{"compound": "Al2B3GaN6", "space_group": "Pm", "method": "r2SCANh", "calculated widest band gap in the vicinity of the Fermi level [eV]": 4.279, "calculated gap between the highest occupied and lowest unoccupied levels [eV]": 4.279}
{"compound": "GdAlO3 perovskite", "space_group": "Pnma", "method": "N12-SX", "calculated widest band gap in the vicinity of the Fermi level [eV]": 6.762, "calculated gap between the highest occupied and lowest unoccupied levels [eV]": 6.762, "maximum site-projected spin moment [μ_B]": 6.836, "measured": "optical gap 7.08 eV (host exciton energy), ordered moment 6.1 μB (for Gd, below 0.83 of the Néel temperature, neutron diffraction)"}
{"compound": "chalcopyrite copper indium telluride", "method": "GW (G0W0@r2SCAN)", "calculated widest band gap in the vicinity of the Fermi level [eV]": 0.532, "calculated gap between the highest occupied and lowest unoccupied levels [eV]": 0.532, "measured": "band gap 0.95 eV"}
{"compound": "Pb7S2Se2Te3", "space_group": "C2/m", "system": "neutral lithium interstitial, 42 atoms/cell", "method": "HSE06", "calculated widest band gap in the vicinity of the Fermi level [eV]": 0.835, "calculated gap between the highest occupied and lowest unoccupied levels [eV]": 0.000}
{"compound": "Sc4N2Te3", "space_group": "Pnma", "method": "GW (G0W0@r2SCAN)", "calculated widest band gap in the vicinity of the Fermi level [eV]": 2.156, "calculated gap between the highest occupied and lowest unoccupied levels [eV]": 2.156}
{"compound": "CuGaO8W2", "space_group": "C2/c", "system": "tin incorporated on the gallium sublattice, 1/4 substitution", "method": "HSE06", "calculated widest band gap in the vicinity of the Fermi level [eV]": 1.833, "calculated gap between the highest occupied and lowest unoccupied levels [eV]": 0.000}
{"compound": "half-Heusler RhSbZr", "system": "lead incorporated on the antimony sublattice, 12.5% Pb-doped", "method": "HSE06", "remark": "doubtful: differences from other cells or methods may come from unequal k-meshes, smearings or other settings", "calculated widest band gap in the vicinity of the Fermi level [eV]": 1.396}
{"compound": "elpasolite F6FeK2Na", "method": "optPBE-vdW", "calculated widest band gap in the vicinity of the Fermi level [eV]": 1.469, "calculated gap between the highest occupied and lowest unoccupied levels [eV]": 1.469}